Calculated properties

Crystal & Symmetry & Case & Method & Calculated bandgap [eV] & lab value \\
\hline
rocksalt HfC & Fm-3m & +2% biaxial strain in the (001) plane, other dimensions held & PBEsol+SOC & 0.00 & - \\
hexagonal La2O2S & - & +1.6% biaxial strain in the (0001) plane & HSE06@PBE & 4.45 & - \\
F6 Mg1 Pd1 & R-3 & - & HSE06@PBE & 4.19 & - \\
N4 Nb2 Ti1 Zr1 & I-4m2 & - & PBEsol & 0.00 & - \\
fluorite-type TiH2 & - & -4.5% biaxial strain in the (001) plane & PBE & 0.00 & unstrained TiH2 (Fm-3m): band gap = 0 eV (metallic, no gap) \\
MgAl2O4 spinel & - & at 4.5 GPa & PBE+D3 & 5.57 & - \\
zincblende GaP & F-43m & +1.2% biaxial strain in the (001) plane & PBEsol & 1.26 & unstrained GaP (F-43m): band gap = 2.26 eV (300 K) \\
cubic Mg2Si & - & +1% uniaxial strain along [111] & RPBE & 0.25 & unstrained Mg2Si (antifluorite, Fm-3m): band gap = 0.77 eV (0 K, indirect) \\
rocksalt SrO & - & at 9 GPa & HSE06@PBE & 4.99 & SrO (Fm-3m) at ambient pressure: band gap = 5.8 eV \\
ordered Ta0.5Nb0.5N & P-6m2 & on the lattice of TaNbC2 & vdW-DF-C09 & 0.00 & - \\
Al1 Ga2 Sb3 & Imm2 & - & mBJ & 1.23 & - \\
marcasite-type FeSe2 & Pnnm & +2% uniaxial strain along [001], other dimensions held & HSEsol & 1.53 & unstrained FeSe2 (Pnnm): band gap = 0.9 eV \\
GaAlNP & Pmm2 & - & rSCAN & 0.00 & - \\
galena (PbS) & - & at 1.5 GPa & GW (G0W0 from PBEsol) & 0.67 & PbS (cubic, Fm-3m) at ambient pressure: band gap = 0.41 eV (298 K) \\
B2 N1 P1 & P-4m2 & +1.5% uniaxial strain along [001] & GW (G0W0 from LDA) & 1.68 & - \\
cubic BaF2 & Fm-3m & +1.2% uniaxial strain along [001] & vdW-DF & 6.54 & unstrained BaF2 (Fm-3m): band gap = 10.6 eV \\